First-principles data

LDA predicts that antiperovskite Sr₃SnO (Pm3̄m, no. 221) (+2.4% biaxial strain in the (001) plane) has a lowest zone-center optical phonon frequency (negative if imaginary) of 75.79 cm-1. rVV10 predicts that Zr3Se4Te2 (P-3m1) has a lowest zone-center optical phonon frequency (negative if imaginary) of 20.51 cm-1. r2SCAN+D3(BJ) gives In2Se5S (P1) (+1% uniaxial strain along [001]) a volume of 28 A^3/atom. r2SCAN gives Al3PBi2 (P3m1) a ΔEf of -0.1 eV per atom. PET-OMat-S (machine-learned potential) gives NiIr₇ (Fm3̄m, no. 225) a lowest zone-center optical phonon frequency (negative if imaginary) of 83.65 cm-1. TM predicts that Ta₃AlC₂ MAX phase has a volume of 13 A^3/atom. In the lab, it shows a volume of 13.32 Å³/atom (293 K, diffraction). PET-OMat-S+D3(BJ) (machine-learned potential) gives Sc₄In₃N₇ (R3m, no. 160) (-3% uniaxial strain along [0001]) a volume of 12 A^3/atom. r2SCAN gives Pb3TeO4I2 (Amm2) a ΔEf of -1.2 eV per atom. PBEsol gives CeFeGe3 (I4mm) (at 5 GPa) (remark: without LO-TO splitting) a top zone-centre optical mode of 354 cm-1. r2SCAN gives Na2Li2ZrO4 (C2/m) an average electronic part of the relative permittivity of 3.073 and a directionally averaged long-wavelength refractive index of 1.753. PBEsol predicts that NbW₄MoC₆ (P6̄m2, no. 187) has a volume of 10 A^3/atom. optB86b-vdW predicts that MoB (I4₁/amd, no. 141) has a volume of 10 A^3/atom. Experiment gives it a volume of 10.23 Å³/atom (diffraction). mBEEF gives Cs₃SeO₄H (P4̄3m, no. 215) a conduction-band effective mass of 0.69 m_e. r2SCAN+rVV10 predicts that 3R-MoSe₂ has a calculated smallest direct gap of 1.554 eV. In experiments on MoSe2 (P63/mmc), the smallest direct gap is 1.57 eV (300 K, A exciton transition energy, exciton binding not added). PBEsol gives In3AlAs4 (I-42m) a volume of 27 A^3/atom. PBEsol gives Si₃Ge₂Sn (I4̄m2, no. 119) (-3.6% uniaxial strain along [001]) an energy relative to the unstrained structure of 8.067 meV/atom and a stress along the uniaxial loading direction (positive for tension) of -2.876 GPa. r2SCAN+D3(BJ) predicts that Cs₂Na₂OAt₂ (I4/mmm, no. 139) (remark: doubtful) has a harmonic mean of the directional hole effective masses of 1.851 m_e. PBEsol gives NaScOsH₆ (F4̄3m, no. 216) (remark: without LO-TO splitting) a top zone-centre optical mode of 1988 cm-1. r2SCAN predicts that ordered ZnS₀.₂₅Se₀.₇₅ (P3m1, no. 156) (-0.5% biaxial strain in the (0001) plane) has a static εr of 9. mTASK gives TiPt6Pd (P4/mmm) (-1% biaxial strain in the (001) plane) an average DOS within approximately ±0.2 eV of the Fermi level of 0.800 states/eV per atom. HSE06 predicts that LaLuCu₂O₂Se₂ (P4mm, no. 99) (on the lattice of LaLuCu2O2Te2) has a calculated bandgap of 1.6 eV. TM predicts that Sc₂AsTe (P6₃/mmc, no. 194) (-2% biaxial strain in the (0001) plane) has an average DOS within approximately ±0.2 eV of the Fermi level of 0.502 states/eV per atom, an energy relative to the unstrained structure of 8.004 meV/atom and an average in-plane normal stress (+ tensile, − compressive) of -2.815 GPa. r2SCAN gives TlBiTe₂ (R3m, no. 160) (remark: without LO-TO splitting) a top zone-centre optical mode of 118 cm-1. r2SCAN predicts that Ba2PdCu (Amm2) has a ΔEf of -0.3 eV per atom.